DFT results

PBE0 gives rutile-type OsO2 a calculated band gap of 1.24 eV.
HLE17 gives In6S7 (space group P2_1/m, monoclinic) (on the r2SCAN structure) a calculated smallest valence-to-conduction band separation at the same k-point of 0.76 eV. Experimentally, it has a band gap of 0.64 eV (single crystal, electrical conductivity and Hall coefficient against temperature).
rVV10 predicts that CsSCN (space group Pnma, orthorhombic) has an incompressibility of 18 GPa. As measured, it has a bulk modulus of 13.2 GPa (adiabatic).
optB86b-vdW predicts that In (space group I4/mmm) has a c33 of 45.8 GPa, a c44 of 5.2 GPa and a c66 of 5.2 GPa. Experimentally, it has a C33 of 45.2 GPa (body-centered tetragonal, single crystal, 298 K, adiabatic), a C44 of 6.51 GPa (tetragonal, single crystal) and a C66 of 12 GPa (tetragonal, In type).
RPBE predicts that rock-salt NaF has a cell parameter a of 4.819 Å. Experimentally, NaF (Fm-3m) has a = 4.628 Å (halite structure).
optB86b-vdW gives alpha-TeO2 a cell parameter a of 4.838 Å and a length of lattice vector c of 7.528 Å. When it is measured, a = 4.81, c = 7.613 Å (paratellurite, tetragonal).
DFT-PBE gives tetragonal TlInSe2 a modulus of elasticity in shear (isotropic) of 10.8 GPa, a tensile modulus (isotropic) of 27.9 GPa, an orientation-averaged Poisson's ratio of 0.294, a c11 of 33.7 GPa, a c12 of 14.5 GPa and a c13 of 11.3 GPa. In experiments on it, the C11 is 42.11 GPa (single crystal, ultrasonic pulse-echo overlap), the C12 is 12.59 GPa (single crystal, ultrasonic pulse-echo overlap) and the C13 is 8.93 GPa (single crystal, ultrasonic pulse-echo overlap).
r2SCAN0 predicts that (NH4)6Sb4(SO4)3F12 (space group P3, trigonal) has an E_form of -1.34 eV/atom.
r2SCAN+D4 predicts that alpha-quartz-type GaAsO4 (space group P3121) has an E_form of -1.68 eV/atom. Experimentally, GaAsO4 (P3121) has a formation enthalpy of -240.6 kcal/mol (298 K).
HSE06 with spin-orbit coupling predicts that defect chalcopyrite ZnIn2Te4 (on the r2SCAN+rVV10 structure) has a calculated band gap of 1.42 eV. Measurements on it find a band gap of 1.4 eV (roughly, a direct gap, at an unstated temperature, by optical absorption).
BLYP gives UO2 (space group Fm-3m) a U spin moment of 1.71 μ_B. In the lab, it shows an ordered moment of 1.8 μB (for U, neutron diffraction).
B3LYP gives B4C (space group Cm, monoclinic) a volume per atom of 7.2 Å³/atom.
BEEF-vdW predicts that alpha-Al2O3 (space group R-3c, rhombohedral) has a longitudinal sound velocity of 10.5 km s⁻¹, a transverse sound speed cT of 6.16 km s⁻¹ and a Debye temperature of 982 K. As measured, it has a longitudinal speed of sound of 10.845 km/s (corundum, polycrystal, 298 K, ultrasonic interferometry), a transverse speed of sound of 6.37 km/s (at room temperature, by ultrasonic interferometry, on a polycrystal) and a Debye temperature of 1040 K (corundum, approximate value).
r2SCANh predicts that rock-salt TiN (space group Fm-3m, cubic) has an incompressibility of 309 GPa. Experiment gives it a bulk modulus of 292 GPa.
rev-vdW-DF2 predicts that pyrite-type ZnS2 has a calculated band gap of 1.36 eV. Experimentally, ZnS2 (Pa-3) has a band gap of 2.7 eV.
OFR2 gives antifluorite Na2S a cell parameter a of 6.466 Å. In the lab, it shows a = 6.53 Å (fluorite, X-ray diffraction).
RPBE predicts that LiCaAlF6 (space group P-31c, trigonal) has a c33 of 94.2 GPa, a c44 of 39.0 GPa and a c66 of 32.9 GPa.
B3LYP predicts that orthorhombic Mo2C has an E_form of -0.06 eV/atom. When it is measured, the formation enthalpy is -52.3 kJ/mol (orthorhombic, 298 K).
LAK predicts that cubic Fe3O4 has an E_form of -1.79 eV/atom. Experiment gives Fe3O4 (Fd-3m) a formation enthalpy of -1117.1 kJ/mol (magnetite, 298 K).
vdW-DF2 gives B19 TiPd (space group Pmma, orthorhombic) a volume per atom of 16.9 Å³/atom. Experimentally, TiPd (Pm-3m) has a volume of 16.08 Å³/atom (diffraction).
DFT-PBEsol predicts that CsSnI3 (space group Pnma, orthorhombic) (remark: it relaxed far from the starting structure) has an E_form of -0.94 eV/atom.
optB86b-vdW gives IrSi3 (space group P6_3mc, hexagonal) an E_form of 0.13 eV/atom.
LC-ωPBE predicts that TiOBr (space group Pmmn, orthorhombic) (on the r2SCAN+U+rVV10 structure) has a calculated smallest valence-to-conduction band separation at the same k-point of 8.28 eV. In the lab, it shows a band gap of 1.65 eV.
B3LYP gives skutterudite CoAs3 a cell parameter a of 8.326 Å. In the lab, it shows a = 8.204 Å (skutterudite, 298 K).